We ran PBE on cubic ruthenium germanide (RuGe) (Pm-3m, No. 221) and found that its volume is 14.0 Å³ per atom.
When trigonal Ru-Ti-Al compound Ru3TiAl2 (P-3m1, No. 164) is calculated with PET-OMat-S (machine-learned potential), the volume is 13.9 Å³ per atom.
When tetragonal SnTa2GeO8 (I-4, No. 82) is calculated with PBE, the volume is 11.6 Å³ per atom.
We ran SevenNet-0 (machine-learned potential) on tetragonal BiSi2NbO8 (I-4m2, No. 119) and found that its volume is 12.0 Å³ per atom.
We ran MACE-MPA-0 (machine-learned potential) on monoclinic lanthanum scandium aluminum nitride (LaSc4AlN6) (C2/m, No. 12) and found that its volume is 12.2 Å³ per atom.
We ran PET-OMAD-S+D3(BJ) (machine-learned potential) on triclinic ZrHfBr7Cl (P1, No. 1) and found that its volume is 29.1 Å³ per atom.
When monoclinic AlIn2BP4 (Cm, No. 8) is calculated with r2SCAN, the volume is 20.5 Å³ per atom.
Measurements on Ni3Fe (Pm-3m) find a volume of 11.14 Å³/atom (diffraction). When L12 Ni3Fe (Pm-3m, No. 221) is calculated with MACE-MPA-0 (machine-learned potential), the volume is 11.2 Å³ per atom.
We ran PBE+D3(BJ) on monoclinic TiBr2Cl2 (P2, No. 3) and found that its volume is 27.2 Å³ per atom.
When orthorhombic Mo3W3B2P2 (Amm2, No. 38) is calculated with PET-OMAD-S (machine-learned potential), the volume is 12.6 Å³ per atom.
In the lab, CuCl (P63mc) shows a volume of 21.25 Å³/atom (diffraction). We ran PBE on wurtzite CuCl (P6_3mc, No. 186) and found that its volume is 20.0 Å³ per atom.
When ZnSc2N2F2 (F-43m) is calculated with PBE, the volume is 13.4 Å³ per atom.
We ran SevenNet-0 (machine-learned potential) on VNbO4 (P21/c) and found that its volume is 11.7 Å³ per atom.
We ran PET-MAD-S 1.6 (machine-learned potential) on cubic tantalum niobium carbide (TaNb3C4) (Pm-3m, No. 221) and found that its volume is 11.3 Å³ per atom.
We ran r2SCAN on hexagonal lithium cobalt phosphide (LiCo6P4) (P-6m2, No. 187) and found that its volume is 10.9 Å³ per atom.
We ran MACE-MPA-0 (machine-learned potential) on monoclinic Ni5PdIrCoSi8 (Pm, No. 6) and found that its volume is 12.7 Å³ per atom.
We ran PET-OMAD-S+D3(BJ) (machine-learned potential) on monoclinic SnSSe (C2/m, No. 12) and found that its volume is 22.3 Å³ per atom.
When orthorhombic Co-Ir-Ga compound CoIrGa6 (Pmn2_1, No. 31) is calculated with revPBE, the volume is 17.6 Å³ per atom.
Experiment gives RbO3I (Pm-3m) a volume of 18.47 Å³/atom (diffraction). We ran r2SCAN on rhombohedral RbO3I (R3m, No. 160) and found that its volume is 18.7 Å³ per atom.
When tetragonal SiGe3 (P-4m2, No. 115) is calculated with PET-OMat-S (machine-learned potential), the volume is 22.9 Å³ per atom.
When tetragonal Ca2SeO (P4/mmm, No. 123) is calculated with RPBE+D3, the volume is 21.4 Å³ per atom.
When CSi7 (Cm) is calculated with PBEsol, the volume is 17.2 Å³ per atom.
Measurements on CdSe (P63mc) find a volume of 28.05 Å³/atom (diffraction). We ran PBEsol on zincblende CdSe and found that its volume is 28.2 Å³ per atom.
When NiCuAl2 (P4/mmm) is calculated with PBE, the volume is 12.7 Å³ per atom.
We ran PET-OMAD-S (machine-learned potential) on rhombohedral In8PN3As4 (R3m, No. 160) and found that its volume is 22.7 Å³ per atom.
We ran r2SCAN on Zn4Se2TeS (I-42m) and found that its volume is 23.2 Å³ per atom.
When Mg4ZnO5 (Immm) is calculated with PBEsol+D3(BJ), the volume is 9.3 Å³ per atom.
When monoclinic GeBiSbTe4 (P2, No. 3) is calculated with r2SCAN, the volume is 34.0 Å³ per atom.
When tetragonal barium chromium arsenide (BaCr2As2) (I4/mmm, No. 139) is calculated with PBEsol (remark: not the ground state), the volume is 20.7 Å³ per atom.
In experiments on Rh (Fm-3m), the volume is 13.75 Å³/atom (diffraction). When hcp Rh (P63/mmc) is calculated with PET-OMat-S (machine-learned potential), the volume is 14.1 Å³ per atom.
We ran PBE on monoclinic Zn8Se2Te3S3 (Pm, No. 6) and found that its volume is 24.2 Å³ per atom.
Measurements on AlF3 (R-3c) find a volume of 10.92 Å³/atom (diffraction). When AlF3 (Pm-3m) is calculated with SevenNet-0 (machine-learned potential), the volume is 12.0 Å³ per atom.